Computed values

When Cu₂Co₂PtNi [P4/mmm] (+1% biaxial strain in the (001) plane) is calculated with AM05, the net moment is 0.7 μB per atom. When Sc4Se5S [Fdd2] is calculated with r²SCAN, the calculated band gap is 1.0 eV. When cadmium nitride [R3̄c] is calculated with r²SCAN, the density of states within about 0.2 eV of the Fermi level is 0.120 states/eV per atom. When SnPo [F4̄3m] is calculated with PBEsol, the density of states within about 0.2 eV of the Fermi level is 0.366 states/eV per atom, the mean Fermi velocity is 4.620 10⁵ m/s, the elastic constant C11 is 22.81 GPa, the elastic constant C12 is 26.16 GPa and the elastic constant C44 is -11.43 GPa. When NaGe2H3O5 [P1] is calculated with r²SCAN, the volume is 14 Å³ per atom. When In₂Ga₃AlSb₆ [Pmm2] is calculated with PET-MAD-S 1.6 (machine-learned potential) (remark: without LO-TO splitting), the top optical phonon is 315 cm⁻¹. We ran r²SCAN on Cu₂CdSiSe₂Te₂ [Fmm2] and found that its lowest optical phonon at the zone centre (negative if imaginary) is 43.30 cm⁻¹. When Ga2CS [I-42d] is calculated with PBEsol, the hole mass (harmonic mean over directions) is 0.323 m_e, the shear modulus (Hill average) is 66.43 GPa, the Young's modulus (Hill average) is 166.6 GPa, the elastic constant C11 is 173.9 GPa and the elastic constant C12 is 79.09 GPa. We ran r²SCAN on RuPt [P4/mmm] (on the lattice of FePt) (remark: without LO-TO splitting) and found that its top optical phonon is 228 cm⁻¹. We ran r²SCAN on Al₃B₂P₃As₂ [R3m] (+0.75% biaxial strain in the (0001) plane) (remark: without LO-TO splitting) and found that its top optical phonon is 743 cm⁻¹. When Cs₂SiS₃ [C2/m] (-0.75% uniaxial strain along [010]) is calculated with HSE06, the calculated smallest direct gap is 4.071 eV. When BaNiSn₃ [I4mm] (on the lattice of SrNiSn3) is calculated with r²SCAN, the density of states within about 0.2 eV of the Fermi level is 0.335 states/eV per atom, the Drude plasma energy (mean over directions) is 4.210 eV, the Drude plasma energy (in the basal plane) is 4.490 eV, the Drude plasma energy (along c) is 3.584 eV, the resistivity times mean free path, ρλ (mean over directions) is 19.81 10⁻¹⁶ Ω m² and the resistivity times mean free path, ρλ (in the basal plane) is 17.60 10⁻¹⁶ Ω m². When In₄GaAsSb₄ [R3m] is calculated with PET-MAD-S 1.6 (machine-learned potential), the volume is 32 Å³ per atom. We ran PBEsol on HSE06 bands + spin-orbit coupling on GaAlN₂ [R3m] (at 2 GPa) and found that its electron mobility at 300 K (mean over directions) is 1383 cm²/(V s), its electron mobility at 300 K (in the basal plane) is 1370 cm²/(V s), its electron mobility at 300 K (along c) is 1409 cm²/(V s), its hole mobility at 300 K (mean over directions) is 66.17 cm²/(V s), its hole mobility at 300 K (in the basal plane) is 90.69 cm²/(V s) and its hole mobility at 300 K (along c) is 17.14 cm²/(V s). In experiments on Al0.5Ga0.5N (alloy, P63mc), the electron mobility is 74 cm²/(V s) (film, 4.4e+18 carriers per cm³, n-type, Si-In co-doped) and the electron mobility is 33.6 cm²/(V s) (film, doped, 1.4e+18 carriers per cm³, 295 K, Hall mobility, van der Pauw Hall effect). In experiments on Al0.5Ga0.5N (alloy, wurtzite, P63mc), the hole mobility is 2.7 cm²/(V s) (film, 2.2e+17 carriers per cm³, p-type, Mg-doped, on AlN/sapphire template). We ran PBEsol on Al₄P₃As [P4̄m2] and found that its hole mass (harmonic mean over directions) is 0.329 m_e, its shear modulus (Hill average) is 43.85 GPa, its Young's modulus (Hill average) is 111.9 GPa, its elastic constant C11 is 150.5 GPa and its elastic constant C12 is 35.94 GPa. When D03-ordered triiron aluminide is calculated with LDA (remark: doubtful: the run may have ended in a false, metastable or unconverged electronic or spin state), the largest spin moment on one atom is 2.072 μB. As measured, it has an ordered moment of 2.14 μB (D03, for Fe, the other Fe site, not Fe1). When Sc₅Au [C2/m] is calculated with HSE06, the density of states within about 0.2 eV of the Fermi level is 0.979 states/eV per atom. When B₄PAsSb₂ [R3m] (-0.5% uniaxial strain along [11-20]) is calculated with HSE06, the calculated smallest direct gap is 2.026 eV, the energy relative to the unstrained cell is 0.317 meV/atom and the uniaxial stress, positive in tension is -1.355 GPa. We ran r²SCAN on Hf₄C₂AsTe [P6̄m2] and found that its calculated band gap is 0.0 eV. When In₂TeSeH₂ [P6̄m2] is calculated with PET-OMat-S (machine-learned potential), the shear modulus (Hill average) is 9.46 GPa, the Young's modulus (Hill average) is 26.38 GPa, the elastic constant C11 is 69.92 GPa, the elastic constant C12 is 58.31 GPa, the elastic constant C13 is 21.97 GPa and the elastic constant C33 is 52.14 GPa. We ran HSE06 on Cd₃Hg₂SeTe₄ [R3m] (-1.6% biaxial strain in the (10-10) plane) and found that its volume is 33 Å³ per atom. We ran TM on Ca₃Hf₂PbO₉ [P3̄m1] and found that its hole mass (harmonic mean over directions) is 1.372 m_e. We ran HSE06 on ZnHg₄Se₅ [I4̄] and found that its energy of formation is -0.4 eV per atom. We ran HSE06 on MgHgZn₂Te₄ [I4̄2m] and found that its calculated band gap is 1.8 eV.